{"formula": "BaSr2CaS4", "sg": "Cmmm", "xc": "r²SCAN", "volume [Å³ per atom]": 28}
{"formula": "PSU", "sg": "P4/nmm, no. 129", "case": "Br_S, doped with 25% bromine", "xc": "vdW-DF-cx+SOC", "density of states within about 0.4 eV of the Fermi level [states/eV per atom]": 1.656, "net spin moment of the cell [μB]": 6.145, "largest spin moment on one atom [μB]": 1.540, "largest orbital moment on one atom, in size [μB]": 2.058}
{"formula": "zinc-blende boron phosphide", "case": "(1 1 0) slab, 14.4 Å thick film", "xc": "GGA-PBEsol", "calculated smallest direct gap [eV]": 1.275, "experiment": "BP (F-43m): smallest direct gap = 4.25 eV (film, photo- and electroreflectance)"}
{"formula": "Pt2Pd8Bi", "sg": "C2/m", "xc": "PET-OMAD-S (machine-learned potential)", "bulk modulus [GPa]": 184}
{"formula": "Ca2Ga7Ge", "sg": "P-4m2, no. 115", "case": "V_Ga (q = 0) (site 1 of 5), 30 atoms per supercell", "xc": "GGA-PBEsol", "density of states within about 0.4 eV of the Fermi level [states/eV per atom]": 0.301}
{"formula": "NTiV", "sg": "P3m1, no. 156", "xc": "GGA-PBEsol", "remark": "without LO-TO splitting", "highest zone-center phonon frequency [cm⁻¹]": 612}
{"formula": "In3NiSc4", "sg": "P4/mmm, no. 123", "case": "Sc_In (q = 0) (site 2 of 2), 32-site supercell, all Δμ = 0 relative to the elemental phases", "xc": "MACE-MPA-0 (machine-learned potential)", "formation energy [eV]": 0.8}
{"formula": "InRhU", "sg": "P-62m, no. 189", "case": "(10-10) slab, 12.3 Å thick film", "xc": "HSE", "remark": "doubtful: it includes the strain energy of another functional's geometry", "surface energy [J/m²]": 1.2}
{"formula": "TaVW4Mo2", "sg": "P-4m2", "xc": "GGA-PBEsol", "volume [Å³ per atom]": 15}
{"formula": "MoPd2", "sg": "Cmcm", "case": "(100) surface, 4.1 Å film", "xc": "GGA-PBEsol", "surface energy [J/m²]": 2.5}
{"formula": "ordered Hf0.5Zr0.25Ti0.25O2", "sg": "Pm, no. 6", "case": "V_Hf (q = 0) (site 1 of 2), 24 atoms per supercell", "xc": "GGA-PBEsol", "net spin moment of the cell [μB]": 4, "largest spin moment on one atom [μB]": 0.741}
{"formula": "BaCaSr4", "sg": "P4/mmm, no. 123", "case": "(1 1 0) slab, 10.0 Å thick film", "xc": "HSE", "remark": "doubtful: the cells may differ in a second way, such as a distortion that only some of them made, so their differences needn't come from the stated change", "density of states within about 0.2 eV of the Fermi level [states/eV per atom]": 1.249}